Calculated properties

When orthorhombic Al2ZnPt5 [Cmmm] (on the lattice of Ni5ZnAl2) is calculated with WC, the density of states within about 0.2 eV of the Fermi level is 0.121 states/eV per atom.

When monoclinic Co3Ru7Mo2 [Pm] is calculated with PBEsol, the longitudinal speed of sound in a polycrystal is 6.838 km/s, the transverse speed of sound in a polycrystal is 3.850 km/s and the elastic Debye temperature is 544.4 K.

We ran PBEsol on monoclinic IrNa4S4 [C2/m] (remark: not the ground state) and found that its density is 3.528 g/cm³, its mean distance to the nearest neighbour is 2.540 Å, its lattice constant a is 8.804 Å, its lattice constant b is 6.860 Å, its lattice constant c is 6.464 Å and its β of the conventional cell is 96.08 °.

We ran MACE-MPA-0 (machine-learned potential) on orthorhombic AuLaSe2 [Pnnm] and found that its shear modulus (Hill average) is 13.25 GPa, its Young's modulus (Hill average) is 35.88 GPa, its Poisson's ratio (Hill average) is 0.354, its longitudinal speed of sound in a polycrystal is 2.872 km/s, its transverse speed of sound in a polycrystal is 1.365 km/s and its elastic Debye temperature is 149.1 K.

We ran r²SCAN on scheelite WCaO4 and found that its formation energy is -2.87 eV per atom. In experiments on it, the formation enthalpy is -1645.2 kJ/mol, or -2.8418 eV/atom (single crystal, 298 K).

We ran SevenNet-0 (machine-learned potential) on tetragonal AlGd3O [P-4m2] (at 3 GPa) and found that its volume is 21.4 Å³ per atom.

When rhombohedral Sn4CaSe5 [R-3m] is calculated with PET-OMAD-S (machine-learned potential), the volume is 26.3 Å³ per atom.

When monoclinic C10F8 [P21/c] (at 0.5 GPa) is calculated with revPBE0, the theoretical smallest direct gap is 4.745 eV.

When TiCo8 [I4/mmm] (-2.4% uniaxial strain along [001], other dimensions held) is calculated with PBEsol (remark: doubtful), the energy relative to the unstrained cell is 6.478 meV/atom.

We ran HSE06 on La2Ir3CuGa4 [P-4m2] (-2% biaxial strain in the (110) plane) and found that its density of states within about 0.2 eV of the Fermi level is 0.595 states/eV per atom and its mean in-plane stress, positive in tension is 0.069 GPa.

We ran mTASK on BaNb2O6 [Pmma] and found that its theoretical band gap is 2.93 eV. In experiments on BaNb2O6 (C2221), the band gap is 3.77 eV (powder, diffuse reflectance).

We ran MS-B86bl on monoclinic TiLi2Ag2S4 [Cm] and found that its hole mass (harmonic mean over directions) is 2.723 m_e.

We ran N12 on tetragonal AlBiCu2Se4 [I-42m] and found that its formation energy is -0.33 eV per atom.

We ran LDA on rhombohedral ReAg3Sc3Se8 [R-3m] and found that its largest spin moment on one atom is 1.819 μB.

When hexagonal Ir6VTi [P-6m2] (at 5 GPa) is calculated with HSEsol, the density of states within about 0.2 eV of the Fermi level is 0.325 states/eV per atom.

We ran HSE06 on rhombohedral Mg2SrSb2O8 [R-3] and found that its theoretical smallest direct gap is 3.899 eV and its hole mass (harmonic mean over directions) is 2.671 m_e.